Simulation summary

Crystal  Space group  System  Method  Theoretical smallest direct gap [eV]  measured
Bi2OS2  C2/m  sheet, 2 layers  TASK  2.688  bulk Bi2OS2 (tetragonal layered, CeOBiS2 type, P4/nmm): band gap = 0.99 eV (powder, diffuse reflectance)
HgZnSe2  -  (100) thin film, about 11 Å thick ({10-10} on the underlying hexagonal axes), with S for the outermost Se  HSEsol  1.767  -
Ga2SeTe2(010)  Cc  10.5 Å film  r²SCAN  1.046  bulk Ga2SeTe2 (defect zincblende with ordered vacancy planes, F-43m): band gap = 1.22 eV (optical transmission and reflectance)
Cs4RbCuSb2(11-20)  R-3m  12.7 Å film  HSE12  0.888  -
LiBaP(11-20)  P-6m2  17.5 Å film  LDA  0.553  -
RbHgBr3  C2/m  -  N12-SX  3.350  -
MgTl2Cl4(100)  C2/m  11.6 Å film  HSE06  4.554  -
PbAl2TiO6  C2/c  -  PBEsol  3.468  -
MnAlGe  Pnma  -  HSE06  1.979  -
Sb2Se3(010)  P2_1/m  4.0 Å film  HSE06  2.490  bulk Sb2Se3 (phase not stated): smallest direct gap = 1.17 eV (polycrystal, stoichiometric)
Bi2STeI2  Pm  -  evGW0@PBEsol  2.283  -
BaAlSnH  -  (11-20) film, about 11 Å thick (on the ordered crystal's own axes), with Cl for the outermost H  WC  0.569  -
CsRb4I5  Immm  -  HLE17  5.237  -
GaAl2P3  Cmc21  -  SCAN  2.118  -
alpha-quartz SiO2(0001)  -  9.1 Å film  HSE06@PBE  5.791  bulk SiO2 (P42/mnm): optical gap = 8.75 eV (single crystal, 290 K, optical absorption threshold)
Sc2S3  Fddd  (001) surface, 10.9 Å film  HSE06  2.598  bulk Sc2S3 (Fddd): band gap = 2.53 eV (powder, diffuse reflection spectroscopy)
ZrHgS2(11-20)  R-3m  5.4 Å film  GW (G0W0@r2SCAN)  2.814  -
WMo4S10  Cm  -  r²SCAN  1.439  Mo0.8W0.2S2 (alloy, P63/mmc): optical gap = 1.82 eV (monolayer, PL emission energy, photoluminescence)
TiSn4S5Se5  Cm  2D slab, 2 layers  HSE06+D3(BJ)  1.331  -
Rb2Cd2SSe2(110)  C2/m  4.1 Å film  r²SCAN  2.541  -
KCd2F5(100)  Immm  8.7 Å film  HISS  6.278  -
lithium azide (LiN3)  -  (010) surface, 11.5 Å film  HISS  5.676  -
SrSnTeO6(11-20)  P312  8.0 Å film  HISS+SOC  4.297  -
CdSiN2(110)  I-42d  16.9 Å film  HSE06  2.821  -